Cd8S5SeTe2 in Pmm2, neutral Cd vacancy (site 1 of 6), 32-atom cell | DFT-HSE06 (remark: doubtful) | theoretical widest gap near the Fermi level: 0.897 eV
BSF in No. 38, bromine on the sulfur site, 1 in 8 | HSE06+D3(BJ) (remark: doubtful: a missing or small moment may come from starting with too little spin, or none) | theoretical widest gap near the Fermi level: 3.456 eV | net spin moment of the cell: 0.001 μB | largest spin moment on one atom: 0.002 μB
InTeI in No. 12, sulfur on the iodine site, 1 in 12 | r²SCANh | theoretical widest gap near the Fermi level: 1.106 eV | theoretical gap between filled and empty levels: 0.867 eV | net spin moment of the cell: 1 μB | largest spin moment on one atom: 0.538 μB
InAlN2 in Pmn21, neutral N vacancy (site 2 of 4), 32-atom cell | DSH (remark: doubtful) | theoretical widest gap near the Fermi level: 2.029 eV | net spin moment of the cell: 0.500 μB | largest spin moment on one atom: 0.086 μB [measured: Al0.5In0.5N (alloy, wurtzite, P63mc): optical gap = 2.56 eV (film, sputtered on sapphire, degenerate n-type 10^20-10^21 cm-3, Burstein-Moss shifted)]
CaH<sub>2</sub>ZnSiO<sub>5</sub> in No. 9, nitrogen on the oxygen site (site 5 of 5), 1 in 20 | GW (G₀W₀@HSE06) (remark: doubtful) | theoretical widest gap near the Fermi level: 3.984 eV
Sr2Cu2SSeF2 in P4mm, Mg substituting for Cu, 1 in 8 | r²SCAN+rVV10 | theoretical widest gap near the Fermi level: 1.810 eV | theoretical gap between filled and empty levels: 0.000 eV
m-ZrO<sub>2</sub> | r²SCAN-L | theoretical widest gap near the Fermi level: 3.858 eV | theoretical gap between filled and empty levels: 3.858 eV [measured: band gap = 5.5 eV]
Ga2SiS in I-42d, Ge substituting for Ga, 1 in 20 | DFT-PBEsol | theoretical widest gap near the Fermi level: 0.680 eV | theoretical gap between filled and empty levels: 0.000 eV
InAl3As2Sb2 in Cm, Ga substituting for In, 1 in 4 | DD-r²SCANH | theoretical widest gap near the Fermi level: 1.298 eV | theoretical gap between filled and empty levels: 1.298 eV
tetragonal perovskite KMnF<sub>3</sub> in No. 140, chromium on the manganese site, 1 in 8 | DFT-HSE06 (remark: doubtful) | theoretical widest gap near the Fermi level: 3.408 eV
Ca3Cu2Zn2P4 in P-3m1, neutral H interstitial, 44-atom cell | DFT-HSE06 | theoretical widest gap near the Fermi level: 0.652 eV | theoretical gap between filled and empty levels: 0.000 eV
RbScTe<sub>2</sub> in No. 166, antimony on the tellurium site, 1 in 14 | DFT-r2SCAN | theoretical widest gap near the Fermi level: 0.991 eV | theoretical gap between filled and empty levels: 0.000 eV
NaAgC<sub>2</sub>N<sub>2</sub> in No. 166 | DFT-HSE06 | theoretical widest gap near the Fermi level: 3.675 eV | theoretical gap between filled and empty levels: 3.675 eV
α-AgAlO<sub>2</sub> | revTPSS | theoretical widest gap near the Fermi level: 1.508 eV | theoretical gap between filled and empty levels: 1.508 eV [measured: band gap = 3.2 eV (3-layer polytype, powder, diffuse reflectance)]
Ge<sub>2</sub>As<sub>2</sub>Te<sub>5</sub> in No. 164, rhenium on the tellurium site (next to 3 As), 1 in 20 | DFT (LDA) | theoretical widest gap near the Fermi level: 0.360 eV | theoretical gap between filled and empty levels: 0.000 eV
MgCd<sub>5</sub>Te<sub>6</sub> in No. 146, neutral cadmium vacancy (site 3 of 3), 24-atom cell | HISS (remark: doubtful: the moment doesn't fit the electron count, so bands are partly filled on this k-mesh) | theoretical widest gap near the Fermi level: 1.724 eV | theoretical gap between filled and empty levels: 0.000 eV | net spin moment of the cell: 0.753 μB | largest spin moment on one atom: 0.245 μB
BaSe<sub>2</sub>O<sub>5</sub> in No. 15, neutral oxygen vacancy (site 1 of 3), 32-atom cell | PBE0 | theoretical widest gap near the Fermi level: 3.254 eV | theoretical gap between filled and empty levels: 3.254 eV
Al<sub>3</sub>GaN<sub>4</sub> in No. 156, neutral nitrogen vacancy (site 4 of 4), 32-atom cell | DFT-HSE06 (remark: doubtful) | theoretical widest gap near the Fermi level: 2.787 eV | net spin moment of the cell: 0.500 μB | largest spin moment on one atom: 0.039 μB [measured: Al0.75Ga0.25N (alloy, wurtzite, P63mc): band gap = 5.25 eV (film, 300 K, deep-UV photoluminescence)]
BaMoO<sub>4</sub> in No. 15 | DFT-PBEsol | theoretical widest gap near the Fermi level: 4.019 eV | theoretical gap between filled and empty levels: 4.019 eV [measured: BaMoO4 (I41/a): optical gap = 4.43 eV (at an unstated temperature, by optical absorption, on a single crystal)]
InGa3AlN5 in Imm2, neutral In vacancy, 50-atom cell | DFT-HSE06 (remark: doubtful) | theoretical widest gap near the Fermi level: 0.949 eV
In<sub>4</sub>GaAl<sub>3</sub>P<sub>8</sub> in No. 8 | TASK | theoretical widest gap near the Fermi level: 2.194 eV | theoretical gap between filled and empty levels: 2.194 eV
SrCaO<sub>4</sub> in No. 5, ytterbium on the calcium site, 1 in 9 | DFT-HSE06 | theoretical widest gap near the Fermi level: 2.265 eV | theoretical gap between filled and empty levels: 2.265 eV
SrBi<sub>2</sub>HfO<sub>6</sub> in No. 146 | MGGAC | theoretical widest gap near the Fermi level: 3.636 eV | theoretical gap between filled and empty levels: 3.636 eV
Ga<sub>4</sub>BNP<sub>4</sub> in No. 160, magnesium on the gallium site (site 4 of 4), 1 in 12 | DFT-HSE06 | theoretical widest gap near the Fermi level: 1.565 eV | theoretical gap between filled and empty levels: 0.000 eV
Ag<sub>2</sub>O<sub>3</sub> in No. 43, indium on the silver site, 12.5% In | DFT-HSE06 | theoretical widest gap near the Fermi level: 1.541 eV | theoretical gap between filled and empty levels: 1.541 eV
Li<sub>4</sub>Ca<sub>3</sub>Si<sub>2</sub>N<sub>6</sub> in No. 12, carbon on the nitrogen site (4-fold site), 1 in 12 | DFT-HSE06 | theoretical widest gap near the Fermi level: 1.853 eV | theoretical gap between filled and empty levels: 1.349 eV | net spin moment of the cell: 1 μB | largest spin moment on one atom: 0.310 μB
GaB<sub>3</sub>N<sub>3</sub>P in No. 156 | DFT-HSE06 | theoretical widest gap near the Fermi level: 1.440 eV | theoretical gap between filled and empty levels: 1.440 eV
KNa2ScI6 in R3, neutral I vacancy (site 2 of 2), 30-atom cell | HISS | theoretical widest gap near the Fermi level: 2.600 eV | theoretical gap between filled and empty levels: 0.947 eV | net spin moment of the cell: 1 μB | largest spin moment on one atom: 0.822 μB
In<sub>5</sub>GaNAs<sub>5</sub> in No. 1, neutral gallium antisite on the indium site (site 5 of 5), 24-atom cell | r²SCANh (remark: doubtful: the step to a band edge, which was taken from another method's bands, may not hold here) | theoretical widest gap near the Fermi level: 0.201 eV | theoretical gap between filled and empty levels: 0.201 eV
InGa6As7 in R3, Sb substituting for As (site 2 of 3), 1 in 14 | DFT-HSE06 | theoretical widest gap near the Fermi level: 1.048 eV | theoretical gap between filled and empty levels: 1.048 eV
NiAs-type BaO in P63/mmc, W substituting for Ba, 1 in 18 | DFT-HSE06 (remark: doubtful: the moment doesn't fit the electron count, so bands are partly filled on this k-mesh) | theoretical widest gap near the Fermi level: 2.369 eV | theoretical gap between filled and empty levels: 0.000 eV | net spin moment of the cell: 2.75 μB | largest spin moment on one atom: 1.341 μB [measured: undoped BaO (rocksalt, Fm-3m): band gap = 4.0 eV]
Na2PbMnBr6 in R3, S substituting for Br (site 1 of 2), 1 in 18 | DFT-r2SCAN | theoretical widest gap near the Fermi level: 1.768 eV | theoretical gap between filled and empty levels: 0.324 eV